DFT results

Compound & Space group & Method & Atomic volume [Å³/atom] & measured \\
\hline
BaPb3Al2Nb2O12 & I4mm & DFT (PBEsol) & 12 & - \\
cubic boron arsenide & F$\bar{4}$3m & DFT (PBEsol) & 14 & volume = 13.63 Å³/atom (diffraction) \\